Computed values

AM05 gives LaC2 in Fm-3m, no. 225 (on the lattice of LaN2) a density of states within about 0.2 eV of the Fermi level of 0.865 states/eV per atom and a mean Fermi velocity of 5.146 10⁵ m/s.
optB86b-vdW predicts that NaHSe in P21/m (+0.75% shear strain between [001] and [010]) has a hole mass (harmonic mean over directions) of 0.696 m_e.
PET-MAD-S 1.6 (machine-learned potential) gives Pb2SnZnSe4 in P4/mmm, no. 123 a lowest optical phonon at the zone centre (negative if imaginary) of -124.5 cm⁻¹.
r2SCAN gives Cu3Sn in P63/mmc (+3% shear strain between [0001] and [11-20]) (remark: doubtful) a density of states within about 0.2 eV of the Fermi level of 0.277 states/eV per atom.
PET-OMat-S (machine-learned potential) predicts that Ce2MnCuSi4 in Amm2 has a formation energy of -0.57 eV per atom.
PBEsol predicts that Ga2SeSTe in Cc (+1.5% shear strain between [010] and [001]) has a hole mass (harmonic mean over directions) of 0.438 m_e, a median energy of the optical transitions of 4.692 eV, an energy relative to the unstrained cell of 0.369 meV/atom and a shear stress of 0.301 GPa.
PET-OMat-S (machine-learned potential) predicts that HfFe5 in F-43m, no. 216 (+2% biaxial strain in the (001) plane) has an energy relative to the unstrained cell of 7.449 meV/atom and a mean in-plane stress, positive in tension of 4.532 GPa.
optPBE-vdW gives La4OsRhFe2Si8 in Cm, no. 8 (+1% biaxial strain in the (001) plane) a theoretical band gap of 0.00 eV.
In experiments on unstrained LuVO4 (I41/amd), the volume is 12.80 Å³/atom (298 K, diffraction). r2SCAN gives scheelite-type LuVO4 (-1.2% biaxial strain in the (110) plane) a volume of 11.2 Å³ per atom.
vdW-DF-cx predicts that TiMoSe2Te2 in P3m1, no. 156 (+0.8% biaxial strain in the (0001) plane) (remark: doubtful: the average over energy may be far from the value at the Fermi level itself, and can even change the other way) has a density of states within about 0.2 eV of the Fermi level of 0.320 states/eV per atom.
LDA predicts that Co2WSi2 in I4/mmm, no. 139 has a formation energy of -0.28 eV per atom.
PET-OMat-S (machine-learned potential) predicts that PbMgSe2 in Cm, no. 8 has a formation energy of -0.85 eV per atom.
HSE12s gives Sr2BiSbO2Te3 in Cm, no. 8 a theoretical band gap of 0.97 eV.
PBE+U predicts that KAg2MnO3 in Pnma, no. 62 has a lattice constant a of 6.733 Å, a lattice constant b of 6.520 Å and a lattice constant c of 10.13 Å.
PBEsol gives Y2SnTe4 in Cm (at 1 GPa) a volume of 32.4 Å³ per atom.
SCAN predicts that Sb6TeSe3 in Pm, no. 6 (+3.6% biaxial strain in the (100) plane) has a density of states within about 0.2 eV of the Fermi level of 0.378 states/eV per atom.